Computed values

beta-NbPt3 by HSEsol => cell volume per atom 15.2 Å³/atom [expt.: volume = 15.35 Å³/atom (diffraction)]